DFT results

formula & space group & case & experimental value & functional & remark & result \\
\hline
monoclinic rubidium silver hafnium telluride RbAgHfTe3 & P2_1/m & - & a = 8.953, b = 4.196, c = 10.817 Å (diffraction structure determination, on the paper's own axes) & GGA-PBEsol & - & length of lattice vector a 9.032 angstrom; unit-cell parameter b 4.166 angstrom; unit-cell parameter c 10.80 angstrom; density 6.677 g/cc; average nearest-neighbor distance 2.933 angstrom; cell angle beta (conventional cell) 112.5 degrees \\
monoclinic tin silicide SnSi2 & C2/m & - & - & r²SCAN & - & length of lattice vector a 17.80 angstrom; unit-cell parameter b 4.018 angstrom; unit-cell parameter c 8.328 angstrom; cell angle beta (conventional cell) 103.1 degrees \\
(010)-oriented monoclinic SnGe2STe2 surface & Cm & 6.3 Å thick & - & WC & - & E_vac − E_VBM 4.80 eV \\
monoclinic lanthanum yttrium niobium oxide LaYNb2O8 & C2 & neutral vacancy on the O sublattice (site 1 of 4), 24-atom simulation cell, with respect to the elemental phases & - & GGA-PBEsol & - & energy of formation 5.81 eV \\
(0001)-oriented hexagonal sodium bismuthide surface & P6_3/mmc & 19.2 Å thick & - & GGA-PBEsol & doubtful & vacuum work function 2.82 eV \\
monoclinic intermetallic InSn & C2/m & - & - & AM05 & doubtful: it includes the strain energy of another functional's geometry & formation energy from the elements 0.03 eV atom⁻¹ \\
rock-salt scandium antimonide & - & - & volume 24.87 Å³/atom (diffraction) & PET-MAD-S 1.6 (machine-learned potential) & - & atomic volume 25.6 Å³ per atom \\
(11-20)-oriented hexagonal barium disilicide surface & P6/mmm & 4.1 Å thick & - & SevenNet-0 (machine-learned potential) & - & surface energy σ 0.40 J m-2 \\
YInAl2N4 & R3m & (11-20) surface, 7.8 Å film & - & HSE & - & E_vac − E_VBM 4.54 eV \\
MgZnO2 & Pmn21 & (100) surface, 9.8 Å film & MgZnO2 (alloy, P63mc): band gap 4.5 eV (film) & GGA-PBE & - & calculated direct gap E_g,dir 2.195 eV \\
orthorhombic lead selenide & Cmcm & sheet, 3 monolayers & bulk PbSe (phase not stated): band gap 0.27 eV (300 K, at L point) & PBE0@PBE & - & calculated energy band gap 2.06 eV \\
monoclinic ordered W0.5Mo0.5O2 & Cm & sheet, 3 monolayers & - & PBE+D3(BJ) & - & E_vac − E_VBM 6.28 eV \\
Li6VBr2Cl6 & Fm-3m & - & - & r²SCAN & - & atomic volume 18.9 Å³ per atom \\
TaMo3Se8 & Cm & sheet, 1 layer & - & r²SCAN+SOC & - & vacuum work function 5.45 eV \\
(100)-oriented rutile germanium dioxide surface & P4_2/mnm & 6.6 Å thick & - & PBEsol+D3(BJ) & - & E_vac − E_VBM 8.31 eV \\
rhombohedral Sc3PO7 & R3m & - & - & HSE & - & calculated energy band gap 6.77 eV \\
monoclinic ordered Ba0.5Sr1.5HgBi2 & Cm & - & - & PBE+D3 & - & formation energy from the elements -0.67 eV atom⁻¹ \\
PdAuSn8 & - & (010) film, about 12 Å thick (on the ordered crystal's own axes), with Ge for the outermost Sn & - & rev-vdW-DF2 & - & vacuum work function 4.44 eV \\
trigonal Sn3S2Se & P-3m1 & neutral Sn on the S site, 24-atom supercell & - & r²SCAN & - & calculated HOMO-LUMO gap 0.000 eV \\
rhombohedral vanadium bismuth antimonide V6BiSb3 & R3m & - & - & rev-vdW-DF2 & doubtful: it includes the strain energy of another functional's geometry & ΔE_mix vs. R-3m V3Sb2 and R-3m V3Bi2 14.13 meV/atom \\
trigonal ordered In0.5Ga0.5Se0.75Te0.25 & P3m1 & Bi atom occupying a Te lattice site, site fraction 1/4 & - & HSE03 & doubtful & net magnetic moment of the simulation cell (spin only) 0.000 Bohr magnetons; maximum local spin moment 0.000 Bohr magnetons \\
(100)-oriented orthorhombic zinc germanium nitride surface & Pna2_1 & 5.5 Å thick & - & GGA-PBE & - & surface energy σ 1.34 J m-2 \\
3C-silicon carbide & - & B atom occupying a C lattice site, site fraction 1/16 & - & GGA-PBE & - & energy of substitution 2.17 eV \\
(110)-oriented orthorhombic cobalt nickel silicide CoNiSi2 surface & Pmm2 & 4.4 Å thick & - & GGA-PBE & - & surface energy σ 1.27 J m-2 \\